First-principles data

Task: estimate the DFT-PBEsol result for Eu2H3I in P-3m1.
Answer: elastic modulus C<sub>44</sub> 29.05 GPa, largest local magnetic moment (spin contribution) 6.660 μ_B, Poisson's ratio (Voigt–Reuss–Hill average) 0.239, longitudinal wave velocity of the polycrystalline aggregate 3.356 km s⁻¹, aggregate shear-wave velocity V<sub>S</sub> 1.966 km s⁻¹ and Debye temperature (elastic) 251.7 K

Task: estimate the PET-OMAD-S (machine-learned potential) result for monoclinic GaAl<sub>3</sub>Zn<sub>2</sub>Te<sub>8</sub> in C2, No. 5.
Answer: lowest Γ-point phonon frequency excluding acoustic modes (imaginary reported as negative) 35.26 cm^-1

Q: What does DFT-r2SCAN give for GaAl3P2Sb2 in Cm (+2% biaxial strain in the (001) plane)?
A: The calculated minimum direct band gap is 0.640 eV.

Q: What does N12-SX give for PbSnTe2 in P4/mmm (-2.25% biaxial strain in the (001) plane)?
A: The calculated minimum direct band gap is 0.200 eV.

Task: estimate the DFT-HSE06 result for rhombohedral SnFeBiSrO<sub>6</sub> in R3, No. 146 (remark: not the ground state).
Answer: enthalpy of formation -1.82 eV/atom

Q: What does DFT-r2SCAN give for WAlSe4 in Cmmm?
A: The V/N is 22.5 A^3/atom.

Task: estimate the DFT-r2SCAN result for tetragonal AlKSiO<sub>4</sub> in I-4, No. 82 (-1.5% biaxial strain in the (001) plane, other dimensions held).
Answer: m<sub>h</sub>* (harmonic average over directions) 2.542 m_0, median photon energy hν for optical transitions 13.90 eV, strain energy 3.650 meV per atom and mean biaxial stress (tension positive) -2.241 GPa

Task: estimate the DFT-r2SCAN result for In4GaN5 in I-4 (+1.2% biaxial strain in the (001) plane).
Answer: lattice constant a 7.826 Å, c-axis length 4.825 Å, density 6.732 g cm⁻³, average distance from each atom to its closest neighbor 2.063 Å, minimum first-shell coordination distance d<sub>min</sub> of N 1.970 Å and first-shell N bond distance (max.) 2.174 Å

Q: What does r²SCAN+D3(BJ) give for C50H60N4S2 in P-1 (at 4 GPa)?
A: The first-shell N bond distance (max.) is 1.156 Å and the volume change is -16.87 %.

Q: What does MACE-MPA-0 (machine-learned potential) give for trigonal RhCrF<sub>6</sub> in P-31c, No. 163?
A: The bulk modulus B is 57 GPa.

Q: What does DFT (LDA) give for LiRhNiGa in F-43m?
A: The elastic modulus C<sub>44</sub> is 98.28 GPa, the Poisson's ratio (Voigt–Reuss–Hill average) is 0.306, the longitudinal wave velocity of the polycrystalline aggregate is 5.633 km s⁻¹, the aggregate shear-wave velocity V<sub>S</sub> is 2.976 km s⁻¹ and the Debye temperature (elastic) is 438.5 K.

Q: What does PBEsol+D3(BJ) give for trigonal Zn<sub>3</sub>MgSeTe<sub>3</sub> in P3m1, No. 156 (on the lattice of MgCd3SeTe3)?
A: The effective mass of electrons is 0.06 m_0.

Q: What does DFT-PBEsol give for monoclinic MnNb<sub>2</sub>Se<sub>4</sub> in C2/m, No. 12 (spins ferromagnetic)?
A: The V/N is 19.1 A^3/atom.

Q: What does DFT-r2SCAN give for tetragonal InMn<sub>2</sub>CuTe<sub>4</sub> in I-42m, No. 121?
A: The enthalpy of formation is -0.48 eV/atom.

Task: estimate the DFT-PBEsol result for tetragonal GaFePdHf in I-4m2, No. 119.
Answer: enthalpy of formation -0.48 eV/atom

Q: What does DFT-r2SCAN give for trigonal WVCN in P3m1, No. 156?
A: The enthalpy of formation is -0.45 eV/atom.

Task: estimate the vdW-DF-cx result for orthorhombic Cl in Cmce, No. 64 (at 1.5 GPa) (remark: without LO-TO splitting).
Answer: highest optical phonon frequency at Γ 432 cm^-1
Measurements on Cl (Cmce) at ambient pressure find a highest zone-centre phonon of 539 cm⁻¹ (Raman spectroscopy).

Q: What does MACE-MPA-0 (machine-learned potential) give for monoclinic Sr<sub>2</sub>Ge<sub>3</sub>O<sub>8</sub> in C2/m, No. 12 (remark: without LO-TO splitting)?
A: The highest optical phonon frequency at Γ is 644 cm^-1.

Task: estimate the rev-vdW-DF2 result for monoclinic TaZr<sub>3</sub>Se<sub>8</sub> in C2/m, No. 12 (remark: doubtful: it includes the strain energy of another functional's geometry).
Answer: E − E(R-3m ordering) -0.100 meV per atom

Q: What does DFT-PBEsol give for YAg4Ga in Cmmm?
A: The density is 8.618 g cm⁻³, the average distance from each atom to its closest neighbor is 2.738 Å, the lattice constant a is 5.506 Å, the b-axis length is 9.049 Å, the c-axis length is 4.564 Å and the average distance from the Ag site to its first coordination shell is 2.749 Å.

Q: What does DFT-HSE06 give for orthorhombic SiS<sub>2</sub> in C222<sub>1</sub>, No. 20 (remark: doubtful)?
A: The m<sub>h</sub>* (harmonic average over directions) is 1.343 m_0.

Q: What does SCAN+rVV10 give for hexagonal InB<sub>2</sub>N<sub>3</sub> in P-6m2, No. 187?
A: The D(E) averaged from about 0.4 eV below to about 0.4 eV above E<sub>F</sub> is 0.309 states/eV per atom.

Task: estimate the DFT-HSE06 result for tetragonal ScSb in P4/mmm, No. 123 (remark: doubtful: it relaxed to a cell whose proportions differ from the given one's by over 8%).
Answer: calculated electronic band gap 0.00 eV

Task: estimate the EAM (force field) result for orthorhombic Cu<sub>2</sub>PtTa in Pmmn, No. 59.
Answer: G<sub>Hill</sub> 48.22 GPa, Hill Young's modulus E<sub>H</sub> 133.5 GPa, Poisson's ratio (Voigt–Reuss–Hill average) 0.384, longitudinal wave velocity of the polycrystalline aggregate 4.069 km s⁻¹, aggregate shear-wave velocity V<sub>S</sub> 1.765 km s⁻¹ and Debye temperature (elastic) 249.3 K